Calculated properties

crystal; symmetry; case; theory; remark; result; experiment
SiGe; P-6m2; Bi substituting for Ge, under +0.8% of biaxial strain in the (0001) plane, 1 in 18; r²SCAN; -; substitution energy E_sub 1.58 eV; -
fluorite cadmium fluoride; No. 225; (1 1 1) slab, 6.2 Å slab; HSE06@PBE; -; IP 9.89 eV; CdF2 (Fm-3m): ionisation energy = 11.7 eV (photoemission threshold, Ar-sputtered and annealed surface, UPS)
Mg2PtAg; No. 123; (1 1 0) slab, 4.4 Å slab; GGA-PBEsol; -; surface formation energy 1.14 J/m2; -
LiBiF6 (lithium hexafluorobismuthate); No. 148; neutral interstitial lithium, periodic cell with 32 atoms; GGA-PBE; -; "total spin magnetic moment of the cell 1 Bohr magnetons; maximum spin magnetic moment on a single atom 0.209 Bohr magnetons"; -
Ta2VB6; No. 166; -; PET-MAD-S 1.6 (machine-learned potential); -; "isotropic aggregate V_S 4.660 km/s; θ_D from elastic constants 740.6 K"; -
MgCdS2; R-3m; In substituting for Cd, 1 in 7; LDA; doubtful: it includes the strain energy of another functional's geometry; substitution energy E_sub 0.37 eV; -
NaYAgIn; P4mm; (110) surface, 5.1 Å film; LDA; doubtful; DOS near E_F (about ±0.2 eV) 0.434 states/eV per atom; -
MoN (molybdenum mononitride); No. 194; (10-10) slab, 9.8 Å slab; BLYP; -; electron work function 4.26 eV; MoN (phase not stated): work function = 5.33 eV (capacitor top electrode material)
RuPtNi4Si6; No. 121; -; PET-OMat-S (machine-learned potential); doubtful: the cell and its end members may not have kept one structure; mixing energy relative to PtNi2Si3 and RuNi2Si3 in the P-4m2 structure -1.304 meV/atom; -
kesterite Cu2ZnGeTe4; -; neutral argon interstitial defect, in-plane strain: +0.8% biaxial, plane: (001), cell size: 40 atoms, μ_i = μ_i(pure element); GGA-PBEsol; doubtful; formation enthalpy 2.99 eV; -
rhombohedral antimony selenide; No. 166; atomically thin sheet, 3-layer slab; r²SCAN+rVV10; -; IP 5.17 eV; Sb2Se3 (orthorhombic, Pbnm setting, Pnma): ionisation energy = 5.13 eV ((100) face, XPS valence band edge and secondary electron cut-off)
Hf5C2N3; R-3m; (100) surface, 11.2 Å film; GGA-PBE; -; surface formation energy 3.30 J/m2; -
TiNbRu2; No. 225; (1 1 0) slab, 4.4 Å slab; LDA; -; electron work function 4.58 eV; -
MgHfTa2O8; C2; -; GGA-PBE; -; "lattice parameter a 6.805 Å; b-axis length 10.80 Å; lattice parameter c 4.947 Å"; -
FeCoNi2; Pmm2; (110) surface, 4.1 Å film; GGA-PBE; -; surface formation energy 1.94 J/m2; -
chalcopyrite copper indium diselenide; No. 122; (1 1 0) slab, 8.3 Å slab; GGA-PBE; -; calculated band gap 0.59 eV; bulk CuInSe2 (tetragonal, I-42d): band gap = 1.01 eV (direct)